Relaxed structures from a DFT study of interstitial Al in ZnO (P63mc)

They can include metastable forms, forms that only their symmetry keeps from distorting, and reference structures, such as a clean host or a free molecule. Many lattices were held, and may come from another functional.

A supercell with the defect (1 Al, 36 O and 36 Zn atoms, charge +3), relaxed in r2SCAN:
73
Lattice="9.7223 0 0 4.8612 8.4198 0 0 0 10.4402" pbc="T T T"
Zn 11.329 4.7 0.043
Zn 9.765 7.46 0.044
Zn 12.939 7.487 0.044
Zn 4.881 4.675 0.082
Al 1.582 0.952 1.622
O 9.799 1.82 1.916
O 6.54 1.889 1.968
O 8.111 4.612 1.969
O 11.359 4.638 2.007
O 9.73 7.473 2.026
O 13.001 7.479 2.009
O 4.847 4.683 2.051
O 3.073 1.696 2.231
O 6.546 7.714 2.252
Zn 4.977 0.948 2.506
Zn 8.142 6.433 2.509
Zn 8.143 0.919 2.612
Zn 6.471 3.742 2.632
Zn 9.75 3.703 2.611
Zn 11.385 6.516 2.609
Zn 3.231 3.69 2.652
Zn 4.897 6.574 2.658
Zn 2.816 0.239 3.784
O 4.722 0.917 4.567
O 8.097 0.946 4.577
O 3.237 3.74 4.631
O 6.477 3.744 4.592
O 9.712 3.74 4.576
O 11.353 6.542 4.576
O 4.862 6.554 4.637
O 8.049 6.676 4.573
O 1.698 0.891 5.219
Zn 6.469 1.87 5.178
Zn 9.685 1.893 5.227
Zn 4.862 4.678 5.208
Zn 8.098 4.689 5.176
Zn 11.329 4.685 5.211
Zn 12.949 7.494 5.209
Zn 9.795 7.443 5.259
Zn 3.376 2.076 5.554
Zn 6.375 7.27 5.558
O 6.452 1.879 7.147
O 8.075 4.687 7.146
O 4.855 4.674 7.186
O 11.325 4.691 7.185
O 9.73 7.476 7.204
O 12.933 7.485 7.182
O 9.656 1.902 7.256
Zn 1.581 0.959 7.445
O 3.276 1.905 7.527
O 6.465 7.435 7.536
Zn 8.044 0.921 7.792
Zn 6.47 3.741 7.806
Zn 9.7 3.786 7.792
Zn 4.961 0.875 7.867
Zn 3.219 3.885 7.886
Zn 4.714 6.483 7.878
Zn 8.204 6.478 7.861
Zn 11.344 6.539 7.858
O 8.061 0.903 9.777
O 6.464 3.754 9.791
O 9.729 3.794 9.777
O 11.352 6.544 9.825
O 4.909 0.898 9.858
O 3.24 3.799 9.865
O 4.811 6.526 9.858
O 8.158 6.529 9.853
Zn 6.482 7.414 9.922
Zn 3.314 1.914 9.972
O 1.628 0.932 10.271
Zn 9.559 1.966 10.264
Zn 6.502 1.906 10.428
Zn 8.083 4.651 10.428

A supercell with the defect (1 Al, 96 O and 96 Zn atoms, charge +3), relaxed in r2SCAN:
193
Lattice="12.9631 0 0 6.4815 11.2264 0 0 0 15.6603" pbc="T T T"
Zn 4.88 4.698 0.011
Zn 14.585 4.706 0.008
Zn 6.473 7.458 0.01
Zn 16.204 7.484 0
Zn 17.801 10.275 0.007
Al 1.549 0.976 1.62
O 13.023 1.836 1.918
O 6.565 1.917 1.938
O 9.722 7.387 1.939
O 9.772 1.869 1.971
O 4.836 4.642 1.993
O 11.366 4.634 1.971
O 14.595 4.637 1.983
O 8.109 4.671 1.968
O 6.498 7.521 1.993
O 12.965 7.469 1.978
O 16.21 7.479 1.98
O 11.336 10.292 1.992
O 14.595 10.293 1.978
O 17.863 10.299 1.983
O 3.11 1.716 2.075
O 8.168 10.48 2.073
Zn 5.055 0.951 2.493
Zn 9.801 9.179 2.494
Zn 8.167 0.93 2.607
Zn 11.358 0.926 2.636
Zn 3.229 3.719 2.65
Zn 9.724 3.738 2.611
Zn 12.976 3.732 2.636
Zn 6.493 3.778 2.622
Zn 4.864 6.545 2.603
Zn 8.075 6.517 2.621
Zn 11.377 6.492 2.608
Zn 14.597 6.531 2.604
Zn 13.006 9.328 2.611
Zn 16.224 9.348 2.603
Zn 6.493 9.373 2.65
Zn 2.948 0.17 3.667
O 4.719 0.907 4.518
O 9.675 9.494 4.518
O 8.066 0.942 4.578
O 11.35 0.947 4.596
O 6.459 3.736 4.59
O 9.711 3.749 4.583
O 12.956 3.731 4.596
O 3.233 3.755 4.611
O 14.576 6.547 4.579
O 4.854 6.553 4.577
O 8.097 6.572 4.59
O 11.319 6.577 4.578
O 6.466 9.355 4.611
O 12.961 9.356 4.582
O 16.202 9.363 4.578
O 1.667 0.909 4.871
Zn 6.453 1.872 5.208
Zn 9.706 1.879 5.219
Zn 4.862 4.706 5.24
Zn 8.093 4.683 5.22
Zn 11.328 4.689 5.219
Zn 14.56 4.699 5.245
Zn 6.458 7.47 5.24
Zn 9.707 7.511 5.208
Zn 12.964 7.476 5.221
Zn 16.195 7.49 5.215
Zn 14.592 10.295 5.22
Zn 17.795 10.302 5.245
Zn 12.955 1.877 5.267
Zn 11.41 10.253 5.311
Zn 3.228 2.04 5.484
Zn 7.949 10.219 5.484
O 6.444 1.86 7.172
O 9.709 1.871 7.19
O 4.846 4.679 7.209
O 8.086 4.686 7.19
O 11.334 4.688 7.19
O 14.578 4.677 7.216
O 6.472 7.494 7.209
O 9.712 7.521 7.172
O 12.952 7.491 7.19
O 16.196 7.488 7.188
O 11.332 10.296 7.242
O 14.57 10.295 7.189
O 17.821 10.294 7.216
O 12.962 1.871 7.251
O 3.242 1.888 7.39
O 8.086 10.279 7.39
Zn 8.085 0.941 7.816
Zn 11.321 0.941 7.845
Zn 6.473 3.739 7.823
Zn 9.71 3.747 7.81
Zn 12.946 3.755 7.844
Zn 4.847 6.555 7.833
Zn 8.099 6.556 7.824
Zn 11.328 6.559 7.816
Zn 14.574 6.561 7.826
Zn 16.187 9.355 7.826
Zn 4.88 0.928 7.921
Zn 3.234 3.803 7.922
Zn 6.423 9.328 7.921
Zn 9.737 9.342 7.921
Zn 12.977 9.346 7.852
Zn 1.591 0.951 7.955
O 8.09 0.936 9.793
O 11.332 0.936 9.828
O 6.477 3.741 9.801
O 9.715 3.746 9.787
O 12.957 3.751 9.828
O 4.855 6.553 9.808
O 8.101 6.554 9.801
O 11.336 6.559 9.794
O 14.58 6.557 9.802
O 12.962 9.355 9.819
O 16.194 9.354 9.802
O 4.868 0.932 9.89
O 3.241 3.755 9.888
O 6.47 9.349 9.887
O 9.728 9.352 9.89
O 1.617 0.938 9.96
Zn 9.701 1.883 10.413
Zn 12.919 1.897 10.449
Zn 8.1 4.679 10.417
Zn 11.321 4.69 10.413
Zn 14.569 4.704 10.443
Zn 12.96 7.481 10.43
Zn 16.199 7.487 10.435
Zn 14.585 10.296 10.43
Zn 17.794 10.29 10.443
Zn 3.269 1.894 10.484
Zn 6.503 1.887 10.455
Zn 4.882 4.696 10.45
Zn 6.477 7.458 10.45
Zn 9.72 7.459 10.455
Zn 8.096 10.256 10.483
Zn 11.364 10.279 10.477
O 6.495 1.88 12.438
O 9.709 1.883 12.396
O 4.871 4.685 12.431
O 8.101 4.676 12.401
O 11.324 4.681 12.396
O 14.585 4.69 12.425
O 6.479 7.469 12.431
O 9.719 7.465 12.438
O 12.965 7.478 12.412
O 16.206 7.481 12.417
O 14.588 10.289 12.412
O 17.813 10.28 12.424
O 3.257 1.874 12.531
O 12.941 1.882 12.485
O 8.106 10.273 12.531
O 11.36 10.278 12.462
Zn 1.609 0.941 12.805
Zn 4.916 0.914 13.038
Zn 8.115 0.926 13.028
Zn 11.287 0.916 13.002
Zn 9.713 3.745 13.029
Zn 3.245 3.798 13.033
Zn 6.491 3.756 13.037
Zn 12.95 3.797 13.003
Zn 8.092 6.529 13.038
Zn 11.355 6.539 13.028
Zn 14.587 6.563 13.045
Zn 6.434 9.321 13.033
Zn 9.765 9.315 13.037
Zn 12.995 9.335 13.046
Zn 16.191 9.342 13.044
Zn 4.853 6.552 13.055
O 8.123 0.915 15.013
O 11.297 0.901 14.997
O 9.727 3.739 15.018
O 3.242 3.767 15.041
O 6.478 3.757 15.023
O 12.97 3.799 14.998
O 4.86 6.549 15.041
O 8.087 6.543 15.024
O 11.369 6.541 15.013
O 14.596 6.549 15.028
O 6.461 9.341 15.041
O 12.994 9.337 15.033
O 16.21 9.344 15.027
O 4.919 0.907 15.06
O 9.774 9.319 15.06
O 1.616 0.939 15.472
Zn 3.374 1.927 15.46
Zn 12.78 1.977 15.476
Zn 8.12 10.148 15.462
Zn 6.556 1.9 15.605
Zn 8.108 4.673 15.648
Zn 9.733 7.406 15.606
Zn 11.402 10.256 15.646
Zn 9.702 1.878 15.653
Zn 11.325 4.692 15.654
Zn 12.98 7.47 15.655
Zn 14.604 10.282 15.655

A supercell with the defect (1 Al, 36 O and 36 Zn atoms, charge +3), relaxed in HSE06 with r2SCAN's correction to the forces for the k-mesh:
73
Lattice="9.7644 0 0 4.8822 8.4562 0 0 0 10.4873" pbc="T T T"
Zn 11.379 4.717 0.038
Zn 9.8 7.495 0.035
Zn 12.998 7.518 0.039
Zn 4.898 4.695 0.074
Al 1.591 0.953 1.649
O 9.849 1.825 1.937
O 6.564 1.896 1.977
O 8.147 4.64 1.978
O 11.409 4.663 2.012
O 9.77 7.509 2.028
O 13.056 7.513 2.014
O 4.87 4.704 2.055
O 3.082 1.699 2.258
O 6.577 7.755 2.287
Zn 5.001 0.949 2.523
Zn 8.182 6.465 2.526
Zn 8.176 0.921 2.622
Zn 9.795 3.727 2.622
Zn 6.5 3.76 2.637
Zn 11.431 6.549 2.62
Zn 3.242 3.715 2.667
Zn 4.91 6.603 2.675
Zn 2.831 0.241 3.804
O 4.74 0.918 4.586
O 8.131 0.948 4.596
O 6.504 3.76 4.61
O 9.755 3.756 4.595
O 11.397 6.573 4.598
O 8.086 6.707 4.594
O 3.25 3.763 4.654
O 4.876 6.578 4.663
O 1.706 0.894 5.237
Zn 6.505 1.882 5.207
Zn 9.721 1.904 5.25
Zn 4.883 4.696 5.235
Zn 8.133 4.699 5.204
Zn 11.376 4.71 5.24
Zn 13 7.525 5.239
Zn 9.835 7.477 5.288
Zn 3.39 2.086 5.559
Zn 6.402 7.301 5.564
O 6.485 1.884 7.184
O 4.875 4.693 7.221
O 8.116 4.704 7.182
O 11.375 4.711 7.223
O 9.773 7.509 7.241
O 12.99 7.517 7.22
O 9.703 1.907 7.283
Zn 1.595 0.959 7.429
O 3.29 1.913 7.537
O 6.493 7.467 7.552
Zn 8.088 0.926 7.834
Zn 6.499 3.757 7.844
Zn 9.747 3.795 7.834
Zn 4.978 0.884 7.897
Zn 3.235 3.892 7.917
Zn 4.739 6.512 7.908
Zn 8.236 6.507 7.889
Zn 11.393 6.568 7.896
O 8.102 0.914 9.828
O 6.493 3.768 9.839
O 9.768 3.801 9.828
O 4.922 0.908 9.896
O 3.253 3.806 9.904
O 4.837 6.556 9.895
O 8.184 6.56 9.888
O 11.399 6.573 9.873
Zn 3.32 1.917 10.023
Zn 6.508 7.455 9.955
O 1.639 0.93 10.349
Zn 9.607 1.971 10.337
Zn 6.526 1.91 10.472
Zn 8.119 4.675 10.472

A supercell with the defect (1 Al, 36 O and 36 Zn atoms, charge +3), relaxed in PBEsol with r2SCAN's correction to the forces for the k-mesh:
73
Lattice="9.708 0 0 4.854 8.4074 0 0 0 10.449" pbc="T T T"
Zn 11.313 4.695 0.04
Zn 9.75 7.445 0.038
Zn 12.927 7.477 0.046
Zn 4.885 4.68 0.074
Al 1.562 0.945 1.631
O 9.766 1.827 1.925
O 6.527 1.889 1.964
O 8.096 4.606 1.967
O 11.338 4.637 2.001
O 4.846 4.688 2.041
O 9.72 7.455 2.019
O 12.986 7.468 2.008
O 3.093 1.721 2.149
O 6.545 7.7 2.284
Zn 4.977 0.935 2.512
Zn 8.142 6.417 2.53
Zn 8.121 0.919 2.618
Zn 3.23 3.702 2.637
Zn 6.457 3.738 2.634
Zn 9.734 3.706 2.619
Zn 11.371 6.508 2.614
Zn 4.892 6.566 2.67
Zn 2.818 0.229 3.783
O 4.709 0.908 4.552
O 8.074 0.943 4.579
O 3.229 3.744 4.608
O 6.46 3.734 4.594
O 9.698 3.734 4.581
O 4.851 6.541 4.645
O 11.334 6.531 4.579
O 8.044 6.652 4.59
O 1.684 0.893 5.198
Zn 6.452 1.866 5.192
Zn 9.662 1.889 5.233
Zn 4.85 4.667 5.222
Zn 8.082 4.673 5.184
Zn 11.313 4.677 5.224
Zn 12.927 7.483 5.217
Zn 9.782 7.432 5.277
Zn 3.364 2.081 5.529
Zn 6.366 7.264 5.559
O 6.436 1.869 7.157
O 4.841 4.656 7.195
O 8.063 4.669 7.152
O 11.317 4.677 7.195
O 9.721 7.47 7.218
O 12.912 7.473 7.184
O 9.642 1.893 7.257
Zn 1.59 0.963 7.452
O 3.275 1.902 7.477
O 6.456 7.424 7.537
Zn 8.03 0.917 7.799
Zn 6.458 3.729 7.814
Zn 9.691 3.774 7.799
Zn 4.927 0.887 7.89
Zn 3.215 3.844 7.912
Zn 4.703 6.466 7.875
Zn 8.196 6.462 7.856
Zn 11.33 6.525 7.867
O 8.052 0.902 9.782
O 6.457 3.749 9.795
O 9.714 3.795 9.782
O 8.146 6.521 9.849
O 11.342 6.537 9.832
O 4.899 0.9 9.874
O 3.241 3.788 9.887
O 4.809 6.523 9.854
Zn 6.477 7.42 9.894
Zn 3.338 1.924 10.173
O 1.616 0.934 10.279
Zn 9.542 1.971 10.28
Zn 6.498 1.903 10.435
Zn 8.071 4.65 10.437
